Calculations on In3AlPAs3 (Pmm2) with hybrid DFT (HSE06) yield an a of 4.195 Å, a b-axis lattice constant of 4.209 Å, a c-axis lattice parameter of 11.89 Å, a ρ of 4.961 g cm⁻³, a mean nearest-neighbour (NN) spacing of 2.551 Å and a shortest P–X distance (X in the first shell) of 2.434 Å.
With r2SCAN+D4, we obtain for MgBiO3 (R-3) a wavenumber of the lowest-lying optical phonon at the Brillouin zone centre (negative if imaginary) of 96.33 cm^-1, an average electronic part of the relative permittivity of 5.951 and a n_avg (long-wavelength limit, mean over directions) of 2.439.
Calculations on TiHf (Pmma) with DFT (r2SCAN) (remark: doubtful: it relaxed to a cell whose proportions differ from the given one's by over 8%) yield an electronic DOS in a window of about ±0.2 eV centered on the Fermi energy of 0.901 states/eV per atom, a mean magnitude of the group velocity on the Fermi surface of 3.101 10⁵ m/s, a Drude plasma energy ħω_p averaged over directions of 3.807 eV and a (ρλ)_avg over directions of 13.50 10⁻¹⁶ Ω m².
With DFT (PBEsol), we obtain for Nb₃Ta₄Mo (No. 123) a V/N of 17.2 Å3/atom.
Calculations on Cs2PuBr3Cl3 (P1) with DFT (r2SCAN) (remark: doubtful) yield a m_e* of 2.96 m_0.
With DFT (r2SCAN), we obtain for Pb₄SnSSe₄ (No. 160) an E_form of -0.62 eV atom⁻¹.
With DFT (PBEsol), we obtain for Na₂MgCl₄ (No. 65) (remark: without LO-TO splitting) an ω_max(Γ) of 305 cm^-1.
Calculations on AlB₂PAs₂ (No. 44) with DFT (r2SCAN) yield a first-shell Al bond distance (max.) of 2.433 Å.
Calculations on MgTe (No. 216) (-3.6% uniaxial strain along [001]) with DSH yield a calculated energy band gap of 3.64 eV. As measured, unstrained MgTe (zincblende, F-43m) has a band gap of 3.4 eV (direct, low temperature).
With rev-vdW-DF2, we obtain for Pt₃SSe₃Te₂ (No. 156) a V/N of 22.7 Å3/atom.
Calculations on Fr₂AsOCl₄F (No. 107) (-2.4% uniaxial strain along [001]) with hybrid DFT (HSE06) yield a ρ of 4.185 g cm⁻³, a mean nearest-neighbour (NN) spacing of 2.421 Å, a shortest O–X distance (X in the first shell) of 1.648 Å and a first-shell O bond distance (max.) of 1.648 Å.
Calculations on MnAlSn (I4mm) with DFT (PBEsol) (remark: doubtful: the gap is so narrow that the bands may be inverted) yield a hole effective mass (harmonic mean over directions) of 1.688 m_0.
With EAM (force field), we obtain for α-Co (No. 194) (+1% uniaxial strain along [1-100]) an energy relative to the unstrained structure of 0.780 meV per atom and a uniaxial stress σ (positive in tension) of 2.232 GPa.
Calculations on TiMnIrSn (F-43m) with DFT (LDA) yield a bulk elastic modulus of 236 GPa.
With DFT (PBEsol), we obtain for CsRb3O4 (C2) a total (electronic + ionic) dielectric constant of 7.5.
With HLE17, we obtain for CuAgB₂S₄ (No. 82) (+1.2% biaxial strain in the (100) plane) a calculated direct gap E_g,dir of 3.134 eV.
Calculations on TiNi₅ (No. 65) (-3% uniaxial strain along [001], other dimensions held) with DFT (r2SCAN) yield an electronic DOS in a window of about ±0.2 eV centered on the Fermi energy of 0.992 states/eV per atom, an energy relative to the unstrained structure of 9.400 meV per atom and a uniaxial stress σ (positive in tension) of -9.436 GPa.
Calculations on zircon (ZrSiO₄) (+4.5% biaxial strain in the (110) plane) with DFT (PBEsol) yield a calculated energy band gap of 4.31 eV. Experiment gives unstrained ZrSiO4 (body-centred tetragonal, I41/amd) a band gap of 6.5 eV (approximate experimental value).
With PET-MAD-S 1.6 (machine-learned potential), we obtain for RbZn₅ (No. 191) a Hill shear modulus of 16.41 GPa, a Young's modulus (Voigt–Reuss–Hill average) of 43.48 GPa, a c11 of 51.69 GPa, a c12 of 24.91 GPa, a c13 of 42.59 GPa and a c33 of 82.27 GPa.
With rVV10, we obtain for HfZrS₂Se₂ (No. 8) (+3% uniaxial strain along [010], other dimensions held) a wavenumber of the lowest-lying optical phonon at the Brillouin zone centre (negative if imaginary) of 55.73 cm^-1.
Calculations on MgBi2Te4 (R-3m) (+1.2% shear strain between [0001] and [1-100]) with rVV10 yield a wavenumber of the lowest-lying optical phonon at the Brillouin zone centre (negative if imaginary) of 27.75 cm^-1.
With DFT (r2SCAN), we obtain for NbV₂Fe₃Ir₃Ni₃ (No. 2) (remark: doubtful) a ρ of 12.07 g cm⁻³, a mean nearest-neighbour (NN) spacing of 2.584 Å, an a of 5.235 Å, a b-axis lattice constant of 5.256 Å, a c-axis lattice parameter of 6.427 Å and an average nearest-neighbor distance around V (CN = 12) of 2.615 Å.
With BLYP, we obtain for LiNbIrTl (No. 216) a bulk elastic modulus of 132 GPa.
Calculations on WMoVCrC₂ (No. 99) (on the lattice of NbMoVCrC2) with HSEsol yield a calculated energy band gap of 0.00 eV.
Calculations on Fe3Ge (Fm-3m) (+1.2% uniaxial strain along [111]) with MACE-MPA-0 (machine-learned potential) yield a wavenumber of the lowest-lying optical phonon at the Brillouin zone centre (negative if imaginary) of 186.2 cm^-1.
Calculations on Cu₂CdGeS₂Te₂ (No. 42) with DFT (r2SCAN) yield a ρ of 5.471 g cm⁻³, a mean nearest-neighbour (NN) spacing of 2.416 Å, an a of 8.240 Å, a b-axis lattice constant of 8.285 Å, a c-axis lattice parameter of 11.23 Å and an average distance from the Ge site to its 4 nearest neighbors of 2.442 Å.
With HSE06+D3(BJ), we obtain for TiS₃ (No. 63) (-1.5% biaxial strain in the (010) plane) a calculated direct gap E_g,dir of 0.862 eV, an energy relative to the unstrained structure of 5.489 meV per atom and an average in-plane stress (σ_xx + σ_yy)/2 (tensile > 0) of -3.010 GPa. As measured, unstrained TiS3 (P21/m) has a band gap of 0.9 eV (77 K, photocurrent spectroscopy).
Calculations on MgBeHg₂Te₄ (No. 121) with hybrid DFT (HSE06) yield a wavenumber of the lowest-lying optical phonon at the Brillouin zone centre (negative if imaginary) of 33.13 cm^-1.
With BEEF-vdW, we obtain for PbAu₂ZnGa (No. 156) a V/N of 23.9 Å3/atom.
Calculations on CdZnGeSe₄ (No. 82) with rSCAN yield a m_e* of 0.16 m_0.
Calculations on CsKAuBi (No. 40) with DFT (r2SCAN) yield an E_form of -0.52 eV atom⁻¹.
Calculations on Ga₂S₂Te (No. 9) with PET-MAD-S 1.6 (machine-learned potential) yield a wavenumber of the lowest-lying optical phonon at the Brillouin zone centre (negative if imaginary) of 55.90 cm^-1.